{"compound": "cinnabar (HgS)", "space_group": "P3221", "system": "-0.8% biaxial strain in the (11-20) plane", "method": "r2SCAN+D3(BJ)", "average volume per atom [Å³ per atom]": 23.8, "experiment": "unstrained HgS (P3221): volume = 23.55 Å³/atom (diffraction)"}
{"compound": "PbCdSe2", "space_group": "R3m, rhombohedral", "system": "cell parameters taken from PbHgSe2", "method": "HSE06 hybrid DFT", "calculated band gap [eV]": 1.74}
{"compound": "Hf4RhIn", "space_group": "P4/mmm", "system": "-1.2% biaxial strain in the (001) plane", "method": "r2SCAN meta-GGA", "perpendicular strain ε⊥ along the (001) normal [%]": 1.897}
{"compound": "NaK2I3", "space_group": "P-3m1, trigonal", "method": "PET-OMat-S (machine-learned potential)", "average volume per atom [Å³ per atom]": 42.3}
{"compound": "GaSe", "space_group": "C2/m", "method": "r2SCAN+D3(BJ)", "average volume per atom [Å³ per atom]": 24.6, "experiment": "GaSe (P63/mmc): volume = 24.13 Å³/atom (diffraction)"}
{"compound": "YAgS2", "space_group": "P-3m1", "method": "DFT (PBEsol)", "calculated band gap [eV]": 1.07}
{"compound": "Sr2BaAl", "space_group": "P4mm, tetragonal", "system": "cell parameters taken from Sr2CaAl", "method": "HSE06 hybrid DFT", "remark": "without LO-TO splitting", "maximum zone-center phonon frequency (no LO-TO splitting) [1/cm]": 195}
{"compound": "YInGaAlAs4", "space_group": "Pm, monoclinic", "method": "DFT-LDA", "calculated minimum direct band gap [eV]": 0.597}